Calculated properties

| Crystal | Symmetry | expt. | Theory | V/N [A^3/atom] |
|---|---|---|---|---|
| Ag3PTe4 | Pmn21 | - | r2SCAN+rVV10 | 29.7 |
| CrWMo2S8 | Cmcm | - | HSE06+D3 | 16.5 |
| Be6RuO8 | P-42m | - | r²SCAN | 8.2 |
| Cs4FeRuO6 | P-1 | - | r2SCAN+U | 21.1 |
| Lu3O4F | C2 | - | r²SCAN | 14.4 |
| Y2W3O12 (yttrium tungstate) | Pba2 | - | r2SCAN0 | 16.6 |
| Sc7O8 | Fm-3m | - | r²SCAN | 11.4 |
| Ba3N | P63/mcm | - | r2SCAN+rVV10 | 44.8 |
| Cs5Na4Bi | P4/m | - | r2SCAN+rVV10 | 62.4 |
| MgCu2Si2 | I4/mmm | - | GGA-PBEsol | 14.8 |
| murdochite-type Mg6MnO8 | - | - | r2SCAN+U | 9.8 |
| NaCl-type scandium arsenide | - | volume 20.39 Å³/atom (diffraction) | revTPSS | 20.2 |